Task: estimate the r2SCAN result for RhSnBi (space group F-43m).
Answer: volume 23.2 Å³ per atom

Q: What does r2SCAN+rVV10 give for RbIn3Br6 (space group P21/c)?
A: The volume is 34.1 Å³ per atom.

Task: estimate the r2SCAN+rVV10 result for KPbAsCl6 (space group P312).
Answer: volume 30.5 Å³ per atom

Q: What does r2SCAN give for Ti5BBi3 (space group P63/mcm)?
A: The volume is 18.1 Å³ per atom.

Task: estimate the r2SCAN+U result for CaTiF5 (space group P21/c).
Answer: volume 14.7 Å³ per atom
In experiments on CaTiF5 (C2/c), the volume is 14.94 Å³/atom (293 K, diffraction).

Q: What does r2SCAN+rVV10 give for C20H34N2NiO10 (space group P-1)?
A: The volume is 7.8 Å³ per atom.

Task: estimate the r2SCAN result for RbNaTcO4 (space group I-4).
Answer: volume 23.5 Å³ per atom

Q: What does r2SCAN give for Sc6Ni5Ga (space group Cmmm)?
A: The volume is 16.1 Å³ per atom.

Q: What does r2SCAN give for Ce2Co2Ge2C (space group C2/m)?
A: The volume is 17.3 Å³ per atom.

Task: estimate the r2SCAN+rVV10 result for Tl3La2TbS6 (space group C2/m).
Answer: volume 27.9 Å³ per atom

Q: What does r2SCAN+rVV10 give for NbMoSe4 (space group P-6m2)?
A: The volume is 21.4 Å³ per atom.

Task: estimate the r2SCAN result for Ca4YPd5 (space group P4/mmm).
Answer: volume 21.6 Å³ per atom

Task: estimate the r2SCAN+rVV10 result for Cs3La2DyS6 (space group C2/m).
Answer: volume 31.0 Å³ per atom

Q: What does r2SCAN+rVV10 give for NbTe2 (space group R-3m)?
A: The volume is 27.5 Å³ per atom.
Experimentally, NbTe2 (C2/m) has a volume of 26.20 Å³/atom (diffraction).

Q: What does r2SCAN give for LaNi2GaGe (space group P4/nmm)?
A: The volume is 17.2 Å³ per atom.

Task: estimate the r2SCAN result for CaFe2Si3 (space group Cmcm).
Answer: volume 14.7 Å³ per atom